We ran r2SCAN+rVV10 on TiZn (P4/mmm) and found that its maximum local moment m$_{max}$ is 0.73 μB, its magnetization is 0.00 T, its modulus of the electron spin polarization P(E$_F$) is 0.0 % and its lowest energy among non-FM spin configurations, referenced to FM is -5 meV per magnetic atom.

We ran r2SCAN+rVV10 on Th3O2Te3Cl2 (P21/m) and found that its theoretical smallest valence-to-conduction band separation at the same k-point is 0.92 eV.

When rhombohedral TlCsF$_3$ (R$\bar{3}$) is calculated with HSE06, the theoretical smallest valence-to-conduction band separation at the same k-point is 3.99 eV.

When K2MnPt3Se6 (R-3m) is calculated with r2SCAN+rVV10, the formation energy from the elements is -0.76 eV atom⁻¹.

When tetragonal NiW$_3$Ta (P4/nmm) is calculated with PBE, the formation energy from the elements is -0.13 eV atom⁻¹.

When orthorhombic VRuO$_5$ (Cmcm) is calculated with r2SCAN+U, the maximum local moment m$_{max}$ is 1.01 μB, the magnetization is 0.00 T and the lowest energy among non-FM spin configurations, referenced to FM is -151 meV per magnetic atom.

We ran r2SCAN+rVV10 on monoclinic CuMnO$_4$H$_2$ (Pm) and found that its cell volume per atom is 7.9 Å^3/atom.

We ran r2SCAN on orthorhombic GaNiGe (Cmce) (no spin) and found that its formation energy from the elements is -0.24 eV atom⁻¹.

When monoclinic OsLiO$_4$ (C2/m) is calculated with a learned potential, on a structure that the potential relaxed and DFT didn't, the mean atomic volume of the structure optimised with a machine-learned potential and not with DFT is 10.36 Å^3/atom, the E$_f$ (MLIP energy and geometry, not DFT-relaxed) is -1.218 eV atom⁻¹ and the energy relative to competing phases from a machine-learning potential, on a geometry optimized with the potential but not with DFT is 54 meV per atom.

When tetragonal FeMn$_2$P (I$\bar{4}$) is calculated with r2SCAN, the formation energy from the elements is -0.33 eV atom⁻¹.

We ran HSE06+D3 on monoclinic Cu$_3$BI$_6$ (C2) (no spin) and found that its theoretical smallest valence-to-conduction band separation at the same k-point is 2.69 eV and its density is 5.68 g cm⁻³.

We ran r2SCAN+U on triclinic VCr$_2$O$_7$ (P$\bar{1}$) and found that its relative volume change on filling with lithium is -0.9 %, its average Li intercalation voltage is 3.21 V, its mean binding energy of lithium atoms occupying interstitial voids is 3.21 eV atom⁻¹, its incorporated Li content x (atoms/f.u.) is 1 and its energy above competing phases after full Li insertion is 70 meV per atom.

We ran r2SCAN on kesterite copper zinc silicon sulfide (I$\bar{4}$) and found that its cell volume per atom is 17.9 Å^3/atom. Experimentally, Cu2ZnSiS4 (Pmn21) has a volume of 18.26 Å³/atom (296 K, diffraction).

We ran HSE06 on trigonal Au$_3$CsSe$_2$ (P$\bar{3}$m1) and found that its theoretical smallest valence-to-conduction band separation at the same k-point is 2.98 eV.

When orthorhombic ReGdO$_4$I$_2$ (C222$_1$) is calculated with r2SCAN, the formation energy from the elements is -1.97 eV atom⁻¹.

When Li2TaN2F (Pmmn) is calculated with r2SCAN, the net spin moment is 0.00 Bohr magnetons per atom.